formula & symmetry & system & method & conduction band minimum below the vacuum level [eV] & measured \\
\hline
Ba1 Cl2 & - & film, in (001) orientation,, ≈9 Å thick, Cl → F substitution at the outermost Cl sites & LDA & 1.55 & - \\
ZnP2 & - & (001) film, about 14 Å thick & PBE0@PBE & 2.98 & - \\
6R-PbI$_2$ & - & 2D form, 3 monolayers & LDA & 3.99 & - \\
orthorhombic GeS & Pnma & sheet, 4 layers & rev-vdW-DF2 & 3.80 & GeS (Pnma): electron affinity = 4.11 eV (photoemission ionisation energy minus band gap) \\